Calculated properties

According to PET-MAD-S 1.6 (machine-learned potential), zircon-type LuVO4 (space group I4_1/amd, tetragonal) (uniaxial strain ∥ [110]: +2%) has a volume of 12.8 A^3/atom. As measured, unstrained LuVO4 (I41/amd) has a volume of 12.80 Å³/atom (298 K, diffraction).

According to DFT-r2SCAN, In5Al2As4Bi3 (space group R3m, rhombohedral) has a volume of 30.8 A^3/atom.

At the DFT-PBEsol level, MnZnSn2O6 (space group R3, rhombohedral) shows a volume of 11.7 A^3/atom.

At the DFT-PBEsol level, CuAl4Si (space group R-3m, rhombohedral) shows a volume of 16.7 A^3/atom.

According to LAK, Cu3AsSe4 (space group P-43m) (at 0.5 GPa) has a volume of 22.5 A^3/atom.

According to r²SCAN-L, CaMg5As4 (space group P-3m1, trigonal) (-3% isotropic strain within the (10-10) plane) has a volume of 21.1 A^3/atom.

At the DFT-HSE06 level, Sr2Rh (space group Fm-3m) shows a volume of 32.9 A^3/atom.

According to PET-MAD-S 1.6 (machine-learned potential), Fr2NbOF5 (space group I4mm, tetragonal) (uniaxial strain ∥ [100]: -1.5%) has a volume of 23.7 A^3/atom.

According to GFN1-xTB (tight binding), CuPt-type In0.5Al0.5P (at 1 GPa) has a volume of 23.5 A^3/atom.

According to r²SCAN-L, Hf2CoPtGe2 (space group P3m1) has a volume of 16.6 A^3/atom.

According to MACE-MPA-0 (machine-learned potential), Nb2InC (space group R-3m) has a volume of 16.4 A^3/atom.

At the optB86b-vdW level, Te3SeO8 (space group C2, monoclinic) (at 8 GPa) shows a volume of 12.7 A^3/atom. In the lab, Te3SeO8 (P-1) at ambient pressure shows a volume of 14.64 Å³/atom (diffraction).

According to DFT-PBEsol, Be5Ti (space group P6/mmm, hexagonal) has a volume of 9.3 A^3/atom.

According to OFR2, fluorite-type PtSn2 (-2.4% isotropic strain within the (110) plane) has a volume of 22.0 A^3/atom. In the lab, unstrained PtSn2 (Fm-3m) shows a volume of 22.19 Å³/atom (diffraction).

At the DFT (LDA) level, CsRb2BiF6 (space group R3, rhombohedral) shows a volume of 22.0 A^3/atom.

At the r²SCAN-L level, 1T-PdSe2 (space group P-3m1, trigonal) (at 10 GPa) shows a volume of 18.3 A^3/atom. Experimentally, PdSe2 (Pbca) at ambient pressure has a volume of 21.20 Å³/atom (diffraction).

According to PET-OMAD-S (machine-learned potential), CGe3Si6 (space group Imm2, orthorhombic) has a volume of 18.7 A^3/atom.

According to DFT-PBEsol, HfIr2Zn (space group Fm-3m, cubic) has a volume of 15.2 A^3/atom.

At the PET-OMat-S+D3(BJ) (machine-learned potential) level, K3Cu3P2 (space group R-3m) (at 4 GPa) shows a volume of 20.0 A^3/atom. Measurements on K3Cu3P2 (R-3m) at ambient pressure find a volume of 23.53 Å³/atom (diffraction).

At the DFT-PBEsol level, Al2SSe2 (space group C2/m, monoclinic) shows a volume of 20.0 A^3/atom.

According to PET-OMAD-S (machine-learned potential), ordered Sn0.1Si0.9 (space group Imm2, orthorhombic) has a volume of 21.2 A^3/atom.

According to DFT-r2SCAN, rock-salt BaO (at 0.5 GPa) has a volume of 21.1 A^3/atom.

According to WC, AgCu2Bi (space group Pmmn, orthorhombic) has a volume of 17.6 A^3/atom.

At the r²SCAN+D3(BJ) level, MgZn2S3 (space group P-4m2, tetragonal) shows a volume of 20.2 A^3/atom.

According to DFT-r2SCAN, RuPtCoNi5 (space group P4/mmm, tetragonal) has a volume of 11.8 A^3/atom.

At the DFT-HSE06 level, Pt3Se8 (space group R-3, rhombohedral) shows a volume of 20.7 A^3/atom.

According to DFT-r2SCAN, NbRh2Al3 (space group P4/mmm, tetragonal) has a volume of 14.3 A^3/atom.

According to DFT-r2SCAN, Ba3CaTe4 (space group Cmmm) has a volume of 41.2 A^3/atom.

At the PET-OMAD-S (machine-learned potential) level, Mg3HgSe4 (space group P-43m) shows a volume of 26.8 A^3/atom.

According to PBE0-1/3, ZrSi2C3 (space group Imm2) has a volume of 12.0 A^3/atom.

At the PET-MAD-S 1.6 (machine-learned potential) level, TaNb2W3 (space group P4/mmm, tetragonal) shows a volume of 17.0 A^3/atom.

At the r²SCAN+D3(BJ) level, ZrTi2Pd3Zn6 (space group Imm2, orthorhombic) shows a volume of 14.7 A^3/atom.